Relaxed structures from a DFT study of Pt on Ge's site in GeO2 (P3121)

They can include metastable forms and reference structures, such as a clean host or a free molecule. Learned potentials proposed many of the starting structures, and made any amorphous part.

A periodic cell (Ge23O48Pt, charge +3, net moment 1 μB), relaxed in HSE06 with forces of up to 0.37 eV/Å left:
72
Lattice="-4.9875 -8.6387 0 -9.9751 0 0 0 0 -11.3487" pbc="T T T"
Ge -8.604 -6.293 -11.331
Ge -11.087 -2.013 -11.337
O -4.262 -4.583 -10.904
O -9.237 -4.755 -10.827
O -1.717 -0.463 -10.849
O -6.732 -0.401 -10.69
O -4.177 -7.155 -10.101
O -6.28 -2.961 -10.001
O -8.697 -7.337 -9.939
O -11.152 -2.998 -9.888
O -7.689 -0.755 -9.889
Ge -5.258 -4.272 -9.498
Ge -2.702 -0.034 -9.488
Ge -10.214 -4.383 -9.45
O -6.324 -5.55 -8.993
O -3.76 -1.292 -8.952
O -11.228 -5.732 -8.945
Pt -13.401 -8.042 -8.696
O -6.591 -8.233 -8.168
O -4.273 -3.919 -8.119
O -9.21 -4.171 -8.029
O -11.826 -8.151 -7.752
Ge -6.131 -6.643 -7.677
Ge -3.672 -2.376 -7.596
Ge -11.001 -6.575 -7.45
O -4.351 -6.84 -7.279
O -9.397 -6.965 -6.963
O -2.052 -2.632 -7.036
O -7.058 -2.879 -6.777
Ge -8.712 -3.305 -6.646
O -4.55 -1.693 -6.262
O -6.869 -6.055 -6.218
O -11.902 -5.836 -6.16
O -9.56 -1.887 -6.158
Ge -13.539 -6.192 -5.711
Ge -1.267 -1.946 -5.658
Ge -8.478 -6.329 -5.636
Ge -6.103 -1.99 -5.582
O -9.1 -4.617 -5.29
O -4.333 -4.732 -5.228
O -6.744 -0.434 -5.157
O -1.808 -0.381 -5.173
O -13.764 -7.359 -4.463
O -11.328 -3.071 -4.315
O -8.687 -7.246 -4.206
O -6.19 -2.969 -4.154
Ge -12.745 -8.623 -3.813
Ge -10.228 -4.274 -3.776
Ge -5.223 -4.349 -3.759
Ge -2.739 -0.006 -3.74
O -11.11 -5.69 -3.353
O -6.293 -5.637 -3.312
O -3.731 -1.35 -3.295
O -8.804 -1.274 -3.298
O -9.151 -3.898 -2.493
O -6.728 -8.263 -2.382
O -11.815 -8.184 -2.404
O -4.175 -3.974 -2.412
Ge -11.091 -6.687 -1.907
Ge -6.174 -6.686 -1.927
Ge -3.573 -2.413 -1.922
Ge -8.628 -2.33 -1.928
O -4.497 -6.862 -1.479
O -6.967 -2.529 -1.448
O -9.496 -6.987 -1.314
O -1.96 -2.698 -1.348
O -4.448 -1.683 -0.575
O -11.982 -6.014 -0.543
O -6.981 -6.026 -0.539
O -9.447 -1.769 -0.51
Ge -3.688 -6.089 -0.178
Ge -6.046 -2.057 -0.092

A periodic cell (Ge23O48Pt, charge +3, net moment 3 μB), relaxed in DD-RSH-CAM with forces of up to 0.12 eV/Å left:
72
Lattice="-4.9875 -8.6387 0 -9.9751 0 0 0 0 -11.3487" pbc="T T T"
Ge -8.616 -6.318 -11.328
Ge -11.092 -2.058 -11.316
O -9.226 -4.815 -10.772
O -4.282 -4.642 -10.848
O -1.707 -0.536 -10.799
O -6.657 -0.383 -10.718
O -4.305 -7.216 -10.227
O -8.637 -7.37 -9.973
O -6.261 -2.957 -10.036
O -11.108 -3.061 -9.907
O -7.584 -0.645 -9.906
Ge -5.269 -4.236 -9.482
Ge -2.666 -0.037 -9.474
Ge -10.183 -4.412 -9.416
O -6.25 -5.548 -8.979
O -11.163 -5.737 -8.881
O -3.711 -1.258 -8.896
Pt -13.335 -7.874 -8.769
O -6.588 -8.182 -8.183
O -4.285 -3.85 -8.147
O -9.19 -4.139 -8.021
O -11.857 -8.138 -7.701
Ge -6.108 -6.631 -7.674
Ge -3.679 -2.349 -7.576
Ge -11.006 -6.611 -7.415
O -4.341 -6.779 -7.3
O -2.097 -2.625 -6.989
O -9.409 -6.927 -6.923
O -7.087 -2.893 -6.706
Ge -8.719 -3.32 -6.623
O -4.589 -1.723 -6.267
O -6.875 -6.079 -6.242
O -11.92 -5.858 -6.167
O -9.597 -1.957 -6.124
Ge -13.538 -6.202 -5.728
Ge -8.46 -6.328 -5.639
Ge -6.113 -2.007 -5.566
Ge -1.279 -1.988 -5.636
O -9.085 -4.639 -5.281
O -4.331 -4.784 -5.194
O -6.732 -0.48 -5.107
O -1.814 -0.446 -5.143
O -13.739 -7.399 -4.535
O -11.298 -3.111 -4.322
O -8.635 -7.259 -4.237
O -6.137 -2.985 -4.161
Ge -12.747 -8.62 -3.826
Ge -5.204 -4.355 -3.759
Ge -10.192 -4.281 -3.788
Ge -2.74 -0.022 -3.753
O -11.049 -5.671 -3.327
O -6.289 -5.605 -3.312
O -3.696 -1.35 -3.262
O -8.781 -1.243 -3.268
O -9.139 -3.845 -2.532
O -6.754 -8.228 -2.419
O -11.845 -8.12 -2.447
O -4.182 -3.955 -2.421
Ge -6.225 -6.671 -1.967
Ge -11.11 -6.672 -1.916
Ge -3.576 -2.417 -1.917
Ge -8.643 -2.308 -1.931
O -4.561 -6.812 -1.53
O -7.015 -2.474 -1.412
O -9.559 -6.962 -1.271
O -2.004 -2.697 -1.298
O -7.034 -6.053 -0.591
O -12.057 -6.036 -0.592
O -4.478 -1.734 -0.599
O -9.496 -1.794 -0.541
Ge -3.744 -6.048 -0.271
Ge -6.062 -2.034 -0.097

A periodic cell (Ge23O48Pt, charge +3, atomic moments summing to 1 μB), relaxed in r2SCAN with forces of up to 0.38 eV/Å left:
72
Lattice="-4.9875 -8.6387 0 -9.9751 0 0 0 0 -11.3487" pbc="T T T"
Ge -8.6 -6.273 -11.323
Ge -11.069 -1.999 -11.338
O -9.249 -4.703 -10.863
O -4.287 -4.529 -10.901
O -1.722 -0.421 -10.884
O -6.614 -0.311 -10.779
O -4.342 -7.166 -10.153
O -6.333 -2.903 -9.962
O -7.638 -0.647 -9.973
O -8.733 -7.311 -9.902
O -11.192 -2.971 -9.855
Ge -5.314 -4.251 -9.477
Ge -2.719 -0.037 -9.486
Ge -10.231 -4.379 -9.444
O -11.236 -5.769 -8.956
O -6.376 -5.58 -9.021
O -3.804 -1.326 -8.988
Pt -13.318 -7.931 -8.799
O -6.619 -8.289 -8.118
O -4.303 -3.963 -8.072
O -9.185 -4.216 -8.018
Ge -6.132 -6.672 -7.671
O -11.887 -8.199 -7.642
Ge -3.663 -2.395 -7.595
Ge -10.97 -6.628 -7.443
O -4.325 -6.803 -7.314
O -2.007 -2.665 -7.071
O -9.333 -7.018 -6.982
O -7.007 -2.879 -6.807
Ge -8.687 -3.299 -6.641
O -6.816 -6.026 -6.18
O -4.492 -1.658 -6.224
O -11.841 -5.832 -6.131
O -9.519 -1.846 -6.144
Ge -13.517 -6.177 -5.723
Ge -1.254 -1.927 -5.669
Ge -8.452 -6.332 -5.621
Ge -6.082 -1.967 -5.573
O -9.098 -4.614 -5.281
O -4.309 -4.682 -5.247
O -1.825 -0.338 -5.208
O -6.715 -0.382 -5.144
O -13.812 -7.342 -4.449
O -11.356 -3.042 -4.293
O -8.747 -7.239 -4.167
O -6.232 -2.963 -4.13
Ge -12.772 -8.62 -3.798
Ge -5.242 -4.366 -3.762
Ge -10.244 -4.276 -3.769
Ge -2.787 -0.033 -3.749
O -11.173 -5.696 -3.356
O -6.35 -5.673 -3.362
O -3.779 -1.418 -3.34
O -8.835 -1.311 -3.317
O -9.14 -3.957 -2.457
O -6.763 -8.332 -2.357
O -4.182 -4.047 -2.373
O -11.842 -8.221 -2.347
Ge -11.109 -6.69 -1.881
Ge -6.199 -6.722 -1.949
Ge -3.545 -2.458 -1.928
Ge -8.6 -2.361 -1.918
O -4.482 -6.884 -1.552
O -6.906 -2.565 -1.472
O -1.893 -2.733 -1.388
O -9.478 -7.004 -1.326
O -11.995 -6.001 -0.49
O -6.945 -6.012 -0.521
O -9.39 -1.753 -0.468
O -4.369 -1.684 -0.548
Ge -3.745 -6.056 -0.207
Ge -6.01 -2.025 -0.09

A periodic cell (Ge23O48Pt, charge +2, atomic moments summing to 1.8 μB), relaxed in r2SCAN with forces of up to 0.24 eV/Å left:
72
Lattice="-4.9875 -8.6387 0 -9.9751 0 0 0 0 -11.3487" pbc="T T T"
Ge -8.598 -6.268 -11.33
Ge -11.085 -2.001 -11.342
O -9.258 -4.704 -10.863
O -4.298 -4.55 -10.945
O -1.737 -0.424 -10.885
O -6.639 -0.301 -10.763
O -4.367 -7.161 -10.114
O -6.316 -2.906 -9.951
O -7.7 -0.674 -9.954
O -8.726 -7.303 -9.908
O -11.208 -2.981 -9.864
Ge -5.3 -4.265 -9.514
Ge -2.712 -0.024 -9.478
Ge -10.24 -4.384 -9.441
O -6.407 -5.533 -8.983
O -3.789 -1.317 -8.983
O -11.237 -5.76 -8.937
Pt -13.31 -8 -8.764
O -6.623 -8.269 -8.108
O -4.28 -3.972 -8.103
O -9.17 -4.165 -8.045
O -11.772 -8.282 -7.677
Ge -6.098 -6.654 -7.676
Ge -3.664 -2.405 -7.607
Ge -10.987 -6.69 -7.455
O -4.315 -6.821 -7.285
O -2.008 -2.659 -7.068
O -9.315 -6.98 -7.011
O -7.017 -2.853 -6.81
Ge -8.694 -3.28 -6.645
O -6.8 -6.031 -6.174
O -4.484 -1.68 -6.222
O -11.827 -5.856 -6.131
O -9.53 -1.836 -6.127
Ge -13.505 -6.184 -5.725
Ge -1.266 -1.925 -5.659
Ge -8.445 -6.319 -5.642
Ge -6.085 -1.949 -5.58
O -4.297 -4.686 -5.25
O -9.097 -4.601 -5.29
O -1.834 -0.338 -5.193
O -6.686 -0.368 -5.112
O -13.807 -7.342 -4.441
O -11.36 -3.049 -4.29
O -8.748 -7.221 -4.183
O -6.246 -2.965 -4.15
Ge -12.766 -8.612 -3.784
Ge -5.242 -4.356 -3.777
Ge -10.246 -4.284 -3.77
Ge -2.794 -0.009 -3.736
O -6.348 -5.661 -3.363
O -11.184 -5.692 -3.337
O -3.795 -1.383 -3.321
O -8.823 -1.312 -3.315
O -9.133 -3.957 -2.468
O -6.757 -8.305 -2.356
O -4.184 -4.019 -2.403
O -11.839 -8.216 -2.335
Ge -11.129 -6.681 -1.85
Ge -6.166 -6.701 -1.944
Ge -8.587 -2.364 -1.913
Ge -3.586 -2.438 -1.908
O -4.453 -6.847 -1.567
O -1.923 -2.714 -1.392
O -6.905 -2.564 -1.439
O -9.478 -6.983 -1.34
O -12 -6 -0.462
O -6.943 -6.005 -0.523
O -9.414 -1.764 -0.486
O -4.398 -1.66 -0.536
Ge -3.749 -6.142 -0.12
Ge -6.048 -1.95 -0.043

A periodic cell (Ge23O48Pt, charge -3, atomic moments summing to 0.9 μB), relaxed in r2SCAN with forces of up to 0.42 eV/Å left:
72
Lattice="-4.9875 -8.6387 0 -9.9751 0 0 0 0 -11.3487" pbc="T T T"
Ge -13.552 -6.363 -11.226
Ge -6.135 -1.763 -11.24
O -4.244 -4.73 -10.926
O -9.234 -4.612 -10.902
O -1.772 -0.314 -10.946
O -6.623 -0.189 -10.73
O -8.756 -7.253 -9.997
O -6.274 -3.003 -9.967
O -11.261 -2.923 -9.977
O -13.869 -7.287 -9.807
Ge -7.75 -8.619 -9.523
Ge -5.216 -4.324 -9.522
Ge -10.19 -4.227 -9.43
O -8.848 -1.558 -9.099
O -6.305 -5.606 -8.972
O -11.339 -5.471 -9.028
O -3.776 -1.318 -9.009
Pt -12.627 -8.524 -8.762
O -6.732 -8.268 -8.131
O -9.136 -4.055 -8.053
O -4.198 -3.951 -8.125
Ge -11.348 -6.807 -7.83
Ge -6.15 -6.695 -7.594
Ge -8.327 -2.476 -7.641
Ge -3.602 -2.379 -7.593
O -6.804 -1.296 -7.619
O -9.635 -7.012 -7.225
O -1.927 -2.621 -7.112
O -4.526 -6.941 -6.988
O -7.14 -3.329 -6.508
O -11.958 -5.989 -6.291
O -9.335 -1.705 -6.281
O -7.085 -6.169 -6.208
O -4.454 -1.759 -6.198
Ge -6.216 -1.921 -5.879
Ge -8.8 -6.331 -5.844
Ge -10.975 -1.928 -5.772
Ge -3.603 -6.193 -5.677
O -9.342 -4.772 -5.238
O -4.255 -4.627 -5.209
O -1.7 -0.383 -5.248
O -6.673 -0.305 -5.201
O -8.857 -7.373 -4.396
O -11.218 -2.94 -4.322
O -13.715 -7.24 -4.25
O -6.111 -2.688 -4.176
Ge -7.709 -8.599 -3.87
Ge -12.666 -8.603 -3.829
Ge -10.227 -4.298 -3.807
Ge -5.227 -4.133 -3.81
O -6.239 -5.497 -3.293
O -8.743 -1.278 -3.333
O -11.297 -5.575 -3.237
O -3.709 -1.265 -3.245
O -6.687 -8.132 -2.503
O -9.141 -3.905 -2.461
O -11.698 -8.242 -2.386
O -4.151 -3.904 -2.417
Ge -11.107 -6.676 -1.861
Ge -6.029 -6.6 -1.932
Ge -8.527 -2.332 -1.933
Ge -3.588 -2.339 -1.849
O -9.404 -6.863 -1.441
O -4.403 -6.938 -1.369
O -1.902 -2.581 -1.394
O -6.895 -2.534 -1.334
O -9.406 -1.597 -0.597
O -11.917 -6 -0.467
O -6.915 -5.956 -0.536
O -4.429 -1.685 -0.453
Ge -8.587 -6.171 -0.032
Ge -11.026 -1.871 -0.008
